Compound & Space group & Case & Method & Volume [Å3/atom] & experiment \\
\hline
tetragonal MgPd intermetallic & P4/mmm & without spin polarization & r2SCAN & 15.7 & MgPd (Pm-3m): volume 15.19 Å³/atom (diffraction) \\
BaGaGe & P63/mmc & - & r2SCAN & 27.9 & - \\
monoclinic tantalum selenide (TaSe₃) & P2₁/m & - & r2SCAN+rVV10 & 21.9 & - \\
monoclinic Lu₇Ta₈SbO₃₂ & C2 & - & r2SCAN & 12.0 & - \\
cubic Rh₃Ir intermetallic & Pm-3m & - & r2SCAN & 13.8 & - \\
hexagonal titanium cobalt arsenide (Ti₆CoAs₂) & P-62m & - & r2SCAN & 15.5 & - \\
tetragonal spinel MgMn₂O₄ & - & - & r2SCAN+U & 10.9 & volume 10.88 Å³/atom (diffraction) \\
orthorhombic Bi₂Se₃ & Pnma & - & r2SCAN+rVV10 & 28.4 & volume 28.11 Å³/atom (diffraction) \\
alpha-PbO2-type GeO₂ & - & - & r2SCAN+rVV10 & 9.1 & GeO2 (P42/mnm): volume 9.21 Å³/atom (diffraction) \\
tetragonal YZnPO & P4/nmm & - & r2SCAN+rVV10 & 16.1 & - \\
hexagonal scandium iron antimonide (Sc₆FeSb₂) & P-62m & - & PBEsol & 21.1 & volume 21.81 Å³/atom (diffraction) \\
orthorhombic IrZnIn intermetallic & Pmmm & - & r2SCAN & 19.0 & - \\
NaRuOBr4 & C2/m & - & r2SCAN+rVV10 & 23.5 & - \\
tetragonal DyFe₄Al₈ intermetallic & I4/mmm & - & r2SCAN & 14.5 & - \\
orthorhombic La₅Sn₂Bi₂ intermetallic & Cmce & - & r2SCAN & 34.4 & - \\
monoclinic Sr₂(O₂)F₂ & C2/m & - & r2SCAN+rVV10 & 15.3 & - \\